{"formula": "ZrSi7C8", "sg": "#6", "xc": "r2SCAN", "direction-averaged hole mass mh (harmonic mean) [mₑ]": 1.104}
{"formula": "NbHf2TaSi4", "sg": "#47", "xc": "PBE", "DOS within ~0.2 eV of EF [states/eV per atom]": 0.469}
{"formula": "SnGeO4", "sg": "#65", "case": "ε_[010] = +2.4%, uniaxial", "xc": "PBE", "strain-induced change in total energy [meV/atom]": 6.332, "uniaxial stress (tension positive) [GPa]": 7.730}
{"formula": "TaZrSiGe", "sg": "#25", "xc": "BLYP", "DOS within ~0.2 eV of EF [states/eV per atom]": 0.420}
{"formula": "zirconium titanate", "sg": "#26", "experiment": "ZrTiO4 (Pbcn): formation enthalpy -2024.1 kJ/mol (298 K)", "xc": "PBEsol", "formation energy from the elements [eV per atom]": -3.20}
{"formula": "AlInSc2N4", "sg": "#156", "xc": "PBEsol", "bulk elastic modulus [GPa]": 148}
{"formula": "2H-copper indium oxide", "sg": "#194", "case": "biaxially strained by -2.4% in the (0001) plane", "xc": "PBEsol", "theoretical energy gap [eV]": 0.37}
{"formula": "SrAu2", "sg": "P6/mmm", "case": "-1.5% biaxial strain in the (0001) plane", "experiment": "unstrained SrAu2 (Imma): volume 24.15 Å³/atom (diffraction)", "xc": "r2SCAN", "volume per atom [A^3/atom]": 25.2}
{"formula": "Mg3CdS3Se", "sg": "#156", "xc": "GLLB-SC", "electron band mass [mₑ]": 0.28}
{"formula": "NbV2TiO8", "sg": "#47", "case": "ε_[100] = -0.8%, uniaxial", "xc": "SevenNet-l3i5 (machine-learned potential)", "volume per atom [A^3/atom]": 11.0}
{"formula": "ScSi2NbO8", "sg": "#119", "xc": "PBEsol", "electron band mass [mₑ]": 1.83}
{"formula": "Pb2SSe", "case": "2D slab, in-plane uniaxial ε = +2%, ⊥ shortest lattice translation", "xc": "PET-OMat-S (machine-learned potential)", "remark": "without LO-TO splitting", "maximum zone-center phonon frequency (no LO-TO splitting) [cm-1]": 237}
{"formula": "Fe2TaW", "sg": "#225", "xc": "PW91", "net magnetization [μ_B/atom]": 0.66}
{"formula": "SnHf3O8", "sg": "#10", "case": "3 GPa", "xc": "mBJ", "theoretical direct band gap [eV]": 4.736}
{"formula": "4H-SiC", "sg": "P63mc", "case": "+4.5% biaxial strain in the (0001) plane", "experiment": "unstrained SiC (3C, F-43m): smallest direct gap 6.0 eV (298 K)", "xc": "AM05", "theoretical direct band gap [eV]": 2.977}
{"formula": "Li6O2ClBr", "sg": "P4/mmm", "xc": "HSE06@PBE", "theoretical direct band gap [eV]": 6.212}